[DFT (r2SCAN)] Al2 Ga1 N4 Sc1 in Cm, -3% uniaxial strain along [010]: computed band gap = 3.43 eV
[DFT (r2SCAN)] In4 N3 P1 in P-43m (remark: without LO-TO splitting): highest zone-center phonon = 500 cm-1
[SevenNet-0 (machine-learned potential)] Ba3 O9 Ti2 Zr1 in Pmm2, +1.2% biaxial strain in the (001) plane: volume = 14.4 Å³/atom
[MACE-MPA-0+D3(BJ) (machine-learned potential)] ordered Ga0.5Al0.5Sb in Pmn21: volume = 28.8 Å³/atom
[GFN1-xTB (tight binding)] Si2 Sn1 in C2/m, -1% uniaxial strain along [001]: energy relative to the unstrained cell = 0.305 meV/atom, uniaxial stress, positive in tension = -0.606 GPa
[LAK] yttrium scandate in P3m1: volume = 12.7 Å³/atom
[DFT-PBEsol] Al2 As1 Ga1 Sb2 in Imm2 (remark: without LO-TO splitting): highest zone-center phonon = 346 cm-1
[DFT-PBE] O6 Pb1 Sr1 Ti2 in I-42m, -0.5% biaxial strain in the (001) plane: computed smallest direct gap = 2.014 eV
[DFT-PBE] Li8 O6 Ta1 in R-3: volume = 8.9 Å³/atom
[MACE-MPA-0 (machine-learned potential)] Bi1 Na2 Nb1 O6 in R-3: formation energy = -1.90 eV/atom
[PET-OMAD-S (machine-learned potential)] Al4 Mg1 N6 Sn1 in Cm: volume = 11.5 Å³/atom
[PBEsol0] barium titanate in C2221, +1% uniaxial strain along [001]: computed smallest direct gap = 4.401 eV [measured: unstrained BaTiO3 (tetragonal, P4mm): smallest direct gap 3.13 eV (single crystal, 298 K, from k^2 extrapolation, optical absorption edge)]
[DFT-PBE] Ba4BiAs in Cmcm: computed band gap = 0.00 eV
[DFT (LDA)] Mn2Ge2Se3Te in Pm, -0.8% uniaxial strain along [100]: density of states within about 0.2 eV of the Fermi level = 0.350 states/eV per atom, spin polarisation near the Fermi level = -10.66 %, largest spin moment on one atom = 4.102 μB
[DFT (LDA)] Cd3 S3 Se1 Zn1 in Pm: electron effective mass = 0.12 m_e
[hybrid DFT (HSE06)] ordered Sc0.5Al0.5N in P3m1: computed band gap = 4.53 eV
[DFT-PBEsol] Ta1 Zn2 in Cmmm: lattice constant a = 3.749 Å, lattice constant b = 12.11 Å, lattice constant c = 3.967 Å, density = 11.50 g/cm³, mean distance to the nearest neighbour = 2.725 Å, shortest distance from Ta to its first shell of neighbours = 2.730 Å
[SevenNet-l3i5 (machine-learned potential)] Co1 Hf1 Ni2 Si4 in Pm, +0.8% uniaxial strain along [100]: energy relative to the unstrained cell = 0.491 meV/atom, uniaxial stress, positive in tension = 1.426 GPa
[TPSS] rock-salt VN in Fm-3m: formation energy = -1.02 eV/atom [measured: formation enthalpy -217.9 kJ/mol (298 K, Kubaschewski thermochemical tables)]
[DFT-PBEsol] gallium antimonide in F-43m, on the lattice of InSb: shear modulus (Hill average) = 22.31 GPa, Young's modulus (Hill average) = 46.81 GPa, elastic constant C11 = 41.94 GPa, elastic constant C12 = 4.98 GPa, elastic constant C44 = 25.30 GPa, Poisson's ratio (Hill average) = 0.049 [measured: unstrained GaSb (zincblende, F-43m): shear modulus 35.4 GPa (isotropic polycrystal average), Young's modulus 88 GPa (isotropic polycrystal average), Poisson's ratio 0.31]
[optB88-vdW] N2 O1 Ta1 Ti1 in Fmmm: formation energy = -1.66 eV/atom
[HSE06@PBE] β-BiI in C2/m, +3% uniaxial strain along [100], other dimensions held: computed smallest direct gap = 1.029 eV [measured: BiI (C2/m): band gap 0.12 eV (at 316 K, by angle-resolved photoemission, on a single crystal)]
[optB86b-vdW] S8 Sn1 Ta3, atomically thin sheet, on the lattice of Ti3SnS8 (remark: doubtful): density of states within about 0.2 eV of the Fermi level = 0.509 states/eV per atom
[DFT-PBEsol] H2 Na1 O3 P1 Te1 in Cm: elastic Debye temperature = 259.5 K
[hybrid DFT (HSE06)] Hf1 O8 Si3 in C2: computed band gap = 6.89 eV
[PET-OMat-S (machine-learned potential)] Co2 Pd1 Si6 in P-3m1: elastic constant C44 = 55.30 GPa
[optB86b-vdW] ReAsF in P-6m2: density of states within about 0.2 eV of the Fermi level = 0.742 states/eV per atom
[optB88-vdW] W3Mo5N8 in P-6m2, at 8 GPa: density of states within about 0.4 eV of the Fermi level = 0.385 states/eV per atom
[SCAN] In2GaAlS6 in Cm: computed smallest direct gap = 2.030 eV
[rSCAN] Ge1 Pd2 Pt2 Si3 in Pm (remark: doubtful: it includes the strain energy of another functional's geometry): formation energy = -0.55 eV/atom
[DFT (LDA)] InGa3O6 in R3, +2% biaxial strain in the (0001) plane: strain normal to the (0001) plane = -1.666 %
[PET-OMat-S (machine-learned potential)] Ag3 Ga1 Pd3 Sb1 in R3m (remark: without LO-TO splitting): highest zone-center phonon = 174 cm-1